First-principles data

| formula | space group | system | theory | remark | result | lab value |
|---|---|---|---|---|---|---|
| MgCo$_{8}$CdB$_{8}$ | #13 | - | DFT-r2SCAN | - | modulus of rigidity 103 GPa; elastic modulus (E) 260 GPa | - |
| ThZrO$_{4}$ | #13 | - | DFT-HSE06 | - | calculated E$_{g}$ (direct) 6.11 eV | - |
| (11$\bar{2}$3) Ti$_{3}$Co$_{4}$Ga surface | #166 | - | DFT-r2SCAN | - | surface energy per unit area 2.6 J/m^2 | - |
| Ba2SrO3 | Immm | - | DFT-r2SCAN | - | calculated band gap 2.6 eV | - |
| monoclinic CuNb$_{2}$O$_{6}$ | - | - | DFT-r2SCAN | - | crystallographic density D$_{x}$ 5.58 g/cm³; signed distance to the hull of all other phases (positive above) 2 meV per atom; cohesive energy 6.17 eV per atom | CuNb2O6 (phase not stated): density = 5.6 g/cm³ |
| V7Mn6Fe2 | I4/mmm | (001) surface | DFT-r2SCAN | - | workfunction 4.0 eV | - |
| Na$_{8}$Ag$_{3}$Cd | #89 | - | r2SCAN+rVV10 | - | bulk modulus 19 GPa | - |
| (1 1 2) Pt$_{2}$ZnAl surface | #139 | - | RPBE | on (112), C next to Pt, O to Al and Zn | dissociative adsorption barrier of gas-phase CO$_{2}$ (RPBE) 0.68 eV; RPBE transition-state energy for CO$_{2}$ dissociation 0.68 eV; E$_{ads}$(dissociated CO$_{2}$, adjacent fragments, RPBE) 0.46 eV | - |
| (10$\bar{1}$1) Sc$_{2}$ZrRe$_{3}$Os$_{2}$ surface | #166 | - | DFT-r2SCAN | - | surface energy per unit area 2.5 J/m^2 | - |
| Mg14Cd7Zn14GeSe34 | Cm | - | HSEsol | - | calculated energy gap including spin-orbit interaction 1.38 eV; crystallographic density D$_{x}$ 4.61 g/cm³; signed distance to the hull of all other phases (positive above) 56 meV per atom | - |
| Ni43Au14Al2 | P-3 | (0001) surface | DFT-r2SCAN | - | energy of oxygen adsorption with the regularized-restored SCAN (r²SCAN) functional 2.83 eV; OOH adsorption energy (r2SCAN) 4.39 eV; r2SCAN adsorption energy of O relative to that of OOH -1.56 eV | - |
| (10$\bar{1}$4) NaY$_{2}$F$_{7}$ surface | #166 | - | DFT-r2SCAN | - | surface energy per unit area 0.5 J/m^2 | - |
| Sc$_{2}$ZrRu$_{2}$Ag$_{2}$ | #139 | - | DFT-r2SCAN | - | net magnetic moment μ 0.0 μB/atom | - |
| HoCd$_{2}$NbO$_{6}$ | #4 | - | DFT-r2SCAN | 4f moments left out | net magnetic moment μ 0.0 μB/atom | - |
| Co2NbGa | Fm-3m | - | DFT-r2SCAN | - | net magnetic moment μ 0.5 μB/atom | saturation moment per atom = 0.4525 μB (5 K, SQUID magnetometry) |
| GdAg12Cd12Ga11Te36 | Cm | - | r2SCAN+rVV10 | - | V/N 32 Å³ per atom | - |